First-principles data

[PBEsol+D3(BJ)] BiSiTe3 (space group R-3): volume per atom = 30.1 Å³/atom
[PBEsol] TeSe2 (space group P41212): volume per atom = 29.3 Å³/atom
[MACE-MPA-0 (machine-learned potential)] Cr8Ru (space group I4/mmm), -1.5% biaxial strain in the (001) plane: volume per atom = 11.8 Å³/atom
[AM05] H4MgRb2 (space group I4/mmm): volume per atom = 17.7 Å³/atom
[HSE06] CoAu2In2 (space group P3m1) (remark: doubtful): volume per atom = 19.9 Å³/atom
[r2SCAN+D3(BJ)-ATM] InMg2Pt2Zn (space group P-4m2): volume per atom = 19.6 Å³/atom
[PBEsol] La2MoO6 (space group Ccce): volume per atom = 14.6 Å³/atom; vs expt.: La2MoO6 (I-42m): volume = 14.85 Å³/atom (diffraction)
[HSE12s] BCr (space group Cmcm): volume per atom = 8.0 Å³/atom; vs expt.: volume = 8.55 Å³/atom (diffraction)
[PET-OMAD-S (machine-learned potential)] ordered In0.6Al0.2Ga0.2P0.4As0.6 (space group Pm), uniaxially strained by -0.8% along [001]: volume per atom = 24.8 Å³/atom
[PBEsol] Co4PtRh3 (space group R3m): volume per atom = 12.4 Å³/atom
[PBEsol] MnRhTe (space group F-43m): volume per atom = 18.5 Å³/atom
[PET-OMAD-S (machine-learned potential)] AlSZr3 (space group Cmcm) (remark: doubtful: it relaxed to a cell whose proportions differ from the given one's by over 8%): volume per atom = 19.6 Å³/atom
[SevenNet-0 (machine-learned potential)] ordered Hg0.4Cd0.6S0.8Te0.2 (space group R3m), +2.25% (10-10) biaxial strain: volume per atom = 28.8 Å³/atom
[MACE-MPA-0 (machine-learned potential)] La3Pb4 (space group Immm): volume per atom = 34.3 Å³/atom
[CHGNet 0.3.0 (machine-learned potential)] BaO8TiV2 (space group P-3m1): volume per atom = 16.5 Å³/atom
[PET-OMat-S (machine-learned potential)] CoTa4W5 (space group P4/mmm): volume per atom = 16.4 Å³/atom